PBEsol gives 10H-SiC (space group P3m1) (+3.6% biaxial strain in the (0001) plane) a volume of 11.0 Å³/atom. Experiment gives unstrained SiC (P3m1) a volume of 10.34 Å³/atom (diffraction).
PBE gives FeIr2Ni4Ge (space group P4/mmm) a volume of 12.4 Å³/atom.
LAK gives B2 LuAu (space group Pm-3m) (+2% biaxial strain in the (001) plane) a mean Fermi velocity of 7.729 10⁵ m/s and a mean in-plane stress, positive in tension of 2.128 GPa.
BLYP gives GeSiO4 (space group F-43m) (remark: doubtful) a hole mass (harmonic mean over directions) of 1.768 m_e.
r²SCAN gives WPb2 (space group P6422) an elastic constant C33 of 206.4 GPa, an elastic constant C44 of 40.46 GPa, a Poisson's ratio (Hill average) of 0.344, a longitudinal speed of sound in a polycrystal of 3.192 km/s, a transverse speed of sound in a polycrystal of 1.556 km/s and an elastic Debye temperature of 185.4 K.
r²SCAN gives Th2CeO6 (space group Immm) (-0.8% uniaxial strain along [001]) a lattice constant a of 3.942 Å, a lattice constant b of 5.555 Å, a lattice constant c of 11.68 Å, a density of 9.093 g/cm³, a mean distance to the nearest neighbour of 2.379 Å and a shortest distance from Ce to its first shell of neighbours of 2.365 Å.
PBEsol predicts that InGaBAs3 (space group P3m1) (on the lattice of InGaBP3) has a mean distance to the nearest neighbour of 2.214 Å and a mean distance from the As site to its first shell of neighbours of 2.267 Å.
LDA predicts that Mn2PCl (space group P-6m2) has a net moment of 0.00 μB/atom.
PBEsol predicts that LiBiSe3 (space group R-3c) has an energy of formation of -0.24 eV/atom.
MS2 gives Li3Al2GaO6 (space group C2/m) (remark: doubtful: it includes the strain energy of another functional's geometry) an energy of formation of -2.52 eV/atom.
PBE gives chalcopyrite BeSiN2 (space group I-42d) (+1.6% uniaxial strain along [001], other dimensions held) a hole mass (harmonic mean over directions) of 0.849 m_e.
PBE predicts that quadruple perovskite CaCu3Mn4O12 (space group Im-3) has a volume of 9.5 Å³/atom. Experimentally, it has a volume of 9.49 Å³/atom (diffraction).
PBE gives 4H-ZnS (space group P63mc) (+1.5% biaxial strain in the (0001) plane) a hole mass (harmonic mean over directions) of 0.385 m_e, an energy relative to the unstrained cell of 3.850 meV/atom and a mean in-plane stress, positive in tension of 2.063 GPa. When unstrained ZnS (phase not stated) is measured, the hole mass is 0.59 m_e.
HSEsol gives CrRu4NbN6 (space group P-3m1) a computed band gap of 0.00 eV.
GFN1-xTB (tight binding) predicts that ordered Ga0.5Al0.5P (space group P3m1) has a volume of 21.9 Å³/atom.
RPBE predicts that PtCu5 (space group P4/mmm) has a volume of 13.1 Å³/atom.